rocksalt zinc oxide [Fm-3m], under uniaxial strain of +1% in the [001] direction by AM05 (remark: without LO-TO splitting) -> top zone-centre optical mode 271 cm^-1; vs experimental value: ZnO (P63mc): highest zone-centre phonon 552 cm⁻¹ (the silent B1 mode, at 10 K, by inelastic neutron scattering, on a single crystal)
HfNb8 [I4/mmm] by SevenNet-0 (machine-learned potential) (remark: without LO-TO splitting) -> top zone-centre optical mode 153 cm^-1
Au3Te4V [P-43m] by vdW-DF (remark: without LO-TO splitting) -> top zone-centre optical mode 220 cm^-1
MnNb2Zr [Immm] by r²SCAN (remark: without LO-TO splitting) -> top zone-centre optical mode 240 cm^-1
InS2Sc [R3m] by PET-OMat-S (machine-learned potential) (remark: without LO-TO splitting) -> top zone-centre optical mode 304 cm^-1
AgAuSn [R-3m] by PET-MAD-S 1.6 (machine-learned potential) (remark: without LO-TO splitting) -> top zone-centre optical mode 172 cm^-1
AsIrTe [Pmn21], biaxial ε∥ = -1%, (100) plane by GGA-PBEsol (remark: without LO-TO splitting) -> top zone-centre optical mode 278 cm^-1
AlB2Ga2P5 [R3m] by r²SCAN (remark: without LO-TO splitting) -> top zone-centre optical mode 759 cm^-1
CsRb2TlCl4 [P2/m] by HSE (remark: without LO-TO splitting) -> top zone-centre optical mode 146 cm^-1
Hf2S3Se3Sn [P3m1], biaxial ε∥ = +3%, (0001) plane by r2SCAN+D3(BJ) (remark: without LO-TO splitting) -> top zone-centre optical mode 328 cm^-1
indium(III) sulfide (In2S3) [R-3c], biaxial ε∥ = -0.5%, (10-10) plane by PET-MAD-S 1.6+D3(BJ) (machine-learned potential) (remark: without LO-TO splitting) -> top zone-centre optical mode 357 cm^-1; vs experimental value: unstrained In2S3 (tetragonal defect spinel, I41/amd): highest zone-centre phonon 367 cm⁻¹ (Raman scattering)
AlMoNbTi [P4mm], sheared by +5.4% between the [001] and [110] axes by HSE (remark: without LO-TO splitting) -> top zone-centre optical mode 331 cm^-1
AsNbP2Ta2 [Amm2] by GGA-PBEsol (remark: without LO-TO splitting) -> top zone-centre optical mode 375 cm^-1
CoNi2Pd [R3m], +2.4% biaxial strain in (0001), no Poisson relaxation by r²SCAN (remark: without LO-TO splitting) -> top zone-centre optical mode 273 cm^-1
F6LiTiTl [P312] by r²SCAN (remark: without LO-TO splitting) -> top zone-centre optical mode 597 cm^-1
Au5Ba2S6Y [C2/m], cell parameters taken from Ba2YAg5S6 by GGA-PBEsol (remark: without LO-TO splitting) -> top zone-centre optical mode 321 cm^-1
AlPd [P213], +2% biaxial strain in (001), no Poisson relaxation by r²SCAN (remark: without LO-TO splitting) -> top zone-centre optical mode 318 cm^-1
CuPb2As3 [Cc], +3% biaxial strain in the (010) plane, other dimensions held by PET-MAD-S 1.6 (machine-learned potential) (remark: without LO-TO splitting) -> top zone-centre optical mode 211 cm^-1
SbSc2Se [P4/mmm] by HSE (remark: without LO-TO splitting) -> top zone-centre optical mode 266 cm^-1
Cd2Pb2STe3 [P3m1], cell parameters taken from Cd2Hg2STe3 by PET-MAD-S 1.6 (machine-learned potential) (remark: without LO-TO splitting) -> top zone-centre optical mode 263 cm^-1
Ag2CuRbS2 [I4/mmm] by r²SCAN (remark: without LO-TO splitting) -> top zone-centre optical mode 428 cm^-1
B2 LuZn [Pm-3m] by r²SCAN (remark: without LO-TO splitting) -> top zone-centre optical mode 144 cm^-1
GeHgIn2Sr [I4mm], -2.4% biaxial strain in (110), no Poisson relaxation by GGA-PBEsol (remark: without LO-TO splitting) -> top zone-centre optical mode 211 cm^-1
orthorhombic copper germanium selenide, biaxial ε∥ = -1%, (010) plane by GGA-PBEsol (remark: without LO-TO splitting) -> top zone-centre optical mode 265 cm^-1